Simulation summary

With r²SCAN, we obtain for Zn$_{4}$SSe$_{2}$Te [I$\bar{4}$2m, tetragonal] (uniaxially strained by -2% along [001]) a theoretical direct gap E$_{g}$,dir of 1.847 eV. Calculations on MgHgS2 [R-3m] with HSE06 yield a theoretical direct gap E$_{g}$,dir of 3.091 eV and a hole effective mass (harmonic mean over directions) of 0.938 m0. With DD-r2SCANH, we obtain for Ga2AlBAs4 [I-42m] a theoretical direct gap E$_{g}$,dir of 1.781 eV. With PBEsol, we obtain for sulvanite-type Cu$_{3}$NbTe$_{4}$ a theoretical direct gap E$_{g}$,dir of 1.369 eV. Calculations on Zn$_{5}$S$_{3}$Te$_{2}$ [C2, monoclinic] (uniaxially strained by -1.5% along [010]) with HSE06 yield a theoretical direct gap E$_{g}$,dir of 2.507 eV, an E$_{strained}$ − E$_{unstrained}$ of 0.825 meV per atom and a tension-positive uniaxial stress of -0.746 GPa. With r2SCANh, we obtain for Al$_{5}$P$_{2}$AsSb$_{2}$ [R3m, rhombohedral] a theoretical direct gap E$_{g}$,dir of 1.561 eV. With HSE12, we obtain for Sn4GeSeTe4 [R3m] a theoretical direct gap E$_{g}$,dir of 0.702 eV. With HSE06, we obtain for Ge2Sn4Se5Te [P3m1] a theoretical direct gap E$_{g}$,dir of 0.523 eV. Calculations on HfSnPtSe$_{6}$ [Cm, monoclinic] with HSE06+D3(BJ) yield a theoretical direct gap E$_{g}$,dir of 1.384 eV. Calculations on K2SnSe3 [P-1] (-1.5% biaxial strain in the (001) plane) with HSE06 yield a theoretical direct gap E$_{g}$,dir of 2.644 eV. Calculations on SnGeS$_{4}$ [P$\bar{4}$2c, tetragonal] (using the SnGeSe$_{4}$ cell parameters) with PBEsol0 yield a theoretical direct gap E$_{g}$,dir of 2.859 eV. With DD-RSH-CAM, we obtain for Rb$_{2}$HfF$_{4}$Cl$_{2}$ [C2/m, monoclinic] a theoretical direct gap E$_{g}$,dir of 10.14 eV. Experimentally, unstrained YN (Fm-3m) has a smallest direct gap of 1.45 eV (powder, optical absorption edge). Calculations on rock-salt yttrium(III) nitride [Fm$\bar{3}$m, cubic] (uniaxially strained by +3% along [001], zero transverse strain) with QSGW yield a theoretical direct gap E$_{g}$,dir of 1.916 eV. Calculations on Pb$_{2}$HfTiO$_{6}$ [Imm2, orthorhombic] (under 12 GPa) with MS0 yield a theoretical direct gap E$_{g}$,dir of 1.865 eV. With PBEsol, we obtain for Al$_{6}$As$_{5}$Sb [P3m1, trigonal] ((0001) biaxial strain, ε = -1.5%) a theoretical direct gap E$_{g}$,dir of 0.722 eV. With DD-RSH-CAM, we obtain for RbC2O2 [C2/m] a theoretical direct gap E$_{g}$,dir of 6.449 eV.